Calculated properties

Q: What does DFT (LDA) give for the (001) surface of TiSi2-type TiGe<sub>2</sub> (film 4.4 angstroms in thickness) (remark: doubtful: it includes the strain energy of another functional's geometry)?
A: The E<sub>surf</sub> is 1.69 J m⁻².

Task: estimate the DFT-PBEsol result for the (100) surface of Fe4Pt4Ni (space group I4/mmm) (12.1 Å film).
Answer: electron work function 4.92 eV

Q: What does DFT-HSE06 give for a slab model of the (100) surface of Pd<sub>2</sub>La<sub>2</sub>Mg<sub>3</sub> (slab thickness of about 14 Å, surface indexed in the ordered cell)?
A: The electron work function is 2.94 eV.

Task: estimate the DFT-r2SCAN result for Sr substituting for Ca in CaMg2Au2 (space group I4/mmm) (1 in 5).
Answer: ΔE<sub>sub</sub> -0.06 eV

Q: What does DFT-HSE06 give for the (10-10) surface of Cu<sub>2</sub>AgSrSb<sub>2</sub> (space group #164) (film 7.6 angstroms in thickness) (remark: doubtful: it includes the strain energy of another functional's geometry)?
A: The E<sub>surf</sub> is 0.71 J m⁻².

Task: estimate the DFT-r2SCAN result for a Se dopant on a S site (3-fold site) in CuLaS<sub>2</sub> (space group #14) (1 in every 16 substituted).
Answer: ΔE<sub>sub</sub> 0.29 eV

Q: What does DFT (LDA) give for CoIr3Pt4Si4 (space group I-42m) (remark: doubtful: it includes the strain energy of another functional's geometry)?
A: The formation energy is -0.51 eV per atom.

Task: estimate the DFT-HSE06 result for the (110) surface of SnWS<sub>3</sub>Se (space group #44) (film 15.3 angstroms in thickness).
Answer: electron work function 5.69 eV

Q: What does DFT (LDA) give for InAu<sub>2</sub>Ca (space group #194)?
A: The electronic DOS in a window of about ±0.4 eV centered on the Fermi energy is 0.389 states/eV per atom.

Q: What does DFT-PBEsol give for a neutral Ge vacancy (next to 1 Ge and 4 Ru) in RhRu<sub>3</sub>La<sub>2</sub>Ge<sub>4</sub> (space group #115) (30 atoms per supercell, pure elements as reference)?
A: The formation energy E<sub>f</sub> is 4.05 eV.

Q: What does r²SCAN+D3(BJ)-ATM give for the (100) surface of YHOSe (space group #11) (film 10.3 angstroms in thickness)?
A: The ionization potential is 5.50 eV.

Q: What does rev-vdW-DF2 give for a 2D form of Ta<sub>2</sub>PdTe<sub>6</sub> (space group #12) (1-layer)?
A: The electronic DOS in a window of about ±0.2 eV centered on the Fermi energy is 0.261 states/eV per atom.

Q: What does SCAN+rVV10 give for a neutral In vacancy (site 3 of 6) in In<sub>3</sub>PAs<sub>2</sub> (space group #156) (48 atoms per supercell, pure elements as reference) (remark: doubtful: it includes the strain energy of another functional's geometry)?
A: The formation energy E<sub>f</sub> is 3.59 eV.

Task: estimate the DFT-PBEsol result for a S dopant on a Se site (site 3 of 4) in RbSb<sub>2</sub>Se<sub>4</sub> (space group #2) (1 in every 24 substituted).
Answer: ΔE<sub>sub</sub> -0.13 eV

Task: estimate the vdW-DF2 result for the (10-10) surface of SrTe (space group #194) (film 11.9 angstroms in thickness).
Answer: calculated band gap E<sub>g</sub> 1.89 eV
Experiment gives bulk SrTe (Fm-3m) a smallest direct gap of 3.6 eV (optical spectroscopy).

Task: estimate the MS0 result for the (11-20) surface of NbTiHfN<sub>3</sub> (space group #156) (film 9.3 angstroms in thickness) (remark: doubtful: it includes the strain energy of another functional's geometry).
Answer: E<sub>surf</sub> 2.45 J m⁻²

Q: What does DFT-r2SCAN give for GdHg (space group Pm-3m)?
A: The magnetic moment per atom is 3.89 μB/atom.

Task: estimate the HSE06+D3(BJ) result for a Sb dopant on a Se site (site 2 of 3) in WTaSSe<sub>3</sub> (space group #164) (1 in every 18 substituted).
Answer: ΔE<sub>sub</sub> 1.97 eV

Q: What does DFT-HSE06 give for a neutral O vacancy (site 2 of 4) in AsNbO4 (space group Pc) (24-atom cell)?
A: The mean outward NN displacement Δr around the defect is -0.095 Å and the largest displacement of a host atom is 0.295 Å.

Task: estimate the PET-MAD-S 1.6 (machine-learned potential) result for KC<sub>2</sub>N<sub>2</sub>I (space group #12).
Answer: Voigt–Reuss–Hill shear modulus 4.67 GPa, Young's modulus (Voigt–Reuss–Hill average) 12.56 GPa, Poisson's ratio (Voigt–Reuss–Hill average) 0.345, longitudinal wave speed c<sub>L</sub> in a polycrystal 2.882 km s⁻¹, transverse acoustic velocity v<sub>T</sub> in polycrystalline form 1.401 km s⁻¹ and θ<sub>D</sub>^el 159.5 K

Q: What does DFT (LDA) give for Al<sub>4</sub>AgYGe<sub>2</sub> (space group #166)?
A: The electronic DOS in a window of about ±0.2 eV centered on the Fermi energy is 0.204 states/eV per atom.

Q: What does r²SCAN+rVV10 give for a 2D form of SnZrS<sub>4</sub>?
A: The ionization potential is 6.94 eV.

Q: What does r²SCAN+rVV10 give for the (100) surface of Al<sub>5</sub>P<sub>4</sub>Sb (space group #82) (film 8.8 angstroms in thickness)?
A: The electron affinity is 4.49 eV.

Task: estimate the DFT-HSE06 result for GaCuPdIr (space group #216).
Answer: electronic DOS in a window of about ±0.4 eV centered on the Fermi energy 0.256 states/eV per atom